First-principles data

A neutral H interstitial in Ti2Hf3C3N2 [R3m] (40-atom cell) was studied in r²SCAN+SOC, where its density of states within about 0.4 eV of the Fermi level equals 0.248 states/eV per atom.

Within BEEF-vdW, a (110)-oriented surface of Nb$_4$VRu [P4/mmm] (11.2 Å thick) (remark: doubtful) is found to have a density of states within about 0.2 eV of the Fermi level of 1.070 states/eV per atom.

The Ni$_{i}$ (q = 0) defect in SrNiGe$_2$ [P2/m] (32-atom supercell, elemental reference states) was studied in DFT-HSE06 (remark: doubtful: it includes the strain energy of another functional's geometry), where its formation energy equals 0.78 eV.

Within rMS-RPBEl, the Hg$_{Au}$ defect in RhPt$_6$Au [P4/mmm] (site fraction 1/4) is found to have a density of states within about 0.4 eV of the Fermi level of 1.401 states/eV per atom.

Within DFT-HSE06, a (11$\bar{2}$0)-oriented surface of NiAuAgIn$_2$ [P3m1] (4.4 Å thick) is found to have a work function of 4.33 eV.

The Ca$_{Pd}$ defect (4-fold site) in Pd$_2$Si [P31m] (site fraction 1/18) was studied in r²SCAN-L (remark: doubtful: it includes the strain energy of another functional's geometry), where its substitution energy equals 1.46 eV.

The (101) surface of SrBe2P2 [I4/mmm] (10.5 Å film) was studied in DFT (LDA), where its ionization energy equals 4.99 eV.

Within TM, a (110)-oriented surface of ordered RuGe$_{0.5}$Si$_{0.5}$ [Fm$\bar{3}$m] (4.2 Å thick) (remark: doubtful: it includes the strain energy of another functional's geometry) is found to have a surface energy of 2.08 J/m².

TaNb$_5$W$_4$Mo$_4$ [Amm2] was studied in HISS, where its density of states within about 0.4 eV of the Fermi level equals 0.529 states/eV per atom.

Sc$_2$TiVO$_6$ [R3] was studied in SCAN (remark: not the ground state; doubtful: it includes the strain energy of another functional's geometry), where its formation energy equals -3.47 eV per atom.

Experiment gives undoped CuBS2 (I-42d) a band gap of 3.61 eV (powder, UV-Vis diffuse reflectance). Within DFT-HSE06, Co substituting for B in CuBS2 [I-42d] (1 in 10) is found to have a calculated widest gap near the Fermi level of 2.028 eV, a calculated gap between filled and empty levels of 0.000 eV, a net spin moment of the cell of 2 μB and a largest spin moment on one atom of 2.309 μB.

BaAg$_3$Sb$_2$ [C2/m] was studied in mBEEF, where its density of states within about 0.4 eV of the Fermi level equals 0.234 states/eV per atom.

Ce1 In1 Pd2(10-10) surface [P6_3/mmc, no. 194] (8.0-Å-thick slab) was studied in HSE12s, where its density of states within about 0.2 eV of the Fermi level equals 0.574 states/eV per atom, its spin polarisation near the Fermi level equals -0.80 % and its largest spin moment on one atom equals 1.012 μB.

MgSnGe2O6 [R3] was studied in rVV10, where its elastic constant C33 equals 55.23 GPa, its elastic constant C44 equals 20.94 GPa and its Poisson's ratio (Hill average) equals 0.232.

Within DFT-HSE06, K$_2$TlVSe$_4$ [I$\bar{4}$2m] is found to have a calculated band gap of 2.24 eV.

A (010)-oriented surface of HfTi$_2$N$_2$ [Immm] (4.1 Å thick) was studied in PET-OMAD-S (machine-learned potential), where its surface energy equals 1.86 J/m².

A neutral Se vacancy (next to 3 Zr) in LiZrMn2Se6 [P-3m1] (30-atom cell, from the pure elements) was studied in rVV10, where its formation energy equals 2.90 eV.

The Cl$_{C}$ defect in rock-salt TiC (site fraction 1/27) was studied in DFT (LDA), where its density of states within about 0.4 eV of the Fermi level equals 0.207 states/eV per atom.

The V$_{Si}$ (q = 0) defect (site 1 of 7) in Si$_7$Ge$_2$Sn$_5$ [Cm] (42-atom supercell, elemental reference states) was studied in MS2 (remark: doubtful: it includes the strain energy of another functional's geometry), where its formation energy equals 1.53 eV.

Be2Zn3SSe4 [I-4m2] was studied in DFT-r2SCAN, where its calculated widest gap near the Fermi level equals 2.543 eV and its calculated gap between filled and empty levels equals 2.543 eV.

Within BLYP, a (101)-oriented surface of MoCo$_3$Al$_2$ [P4/mmm] (13.1 Å thick) is found to have a work function of 3.49 eV.

Sc$_8$C$_4$S$_2$TeSe [Imm2] was studied in DFT-PBEsol, where its calculated band gap equals 0.00 eV.

LuFe$_4$Al$_8$ [I4/mmm] was studied in PBEsol+DMFT, where its largest lasting moment of a d shell in the paramagnet equals 0.923 μB and its largest instantaneous moment of a d shell equals 1.884 μB.

The V$_{Ca}$ (q = 0) defect in CaLaCo$_4$ [F$\bar{4}$3m] (24 atoms per supercell) was studied in DFT-r2SCAN, where its density of states within about 0.4 eV of the Fermi level equals 0.794 states/eV per atom, its spin polarisation near the Fermi level equals -64.29 %, its net spin moment of the cell equals 20.61 μB and its largest spin moment on one atom equals 1.895 μB.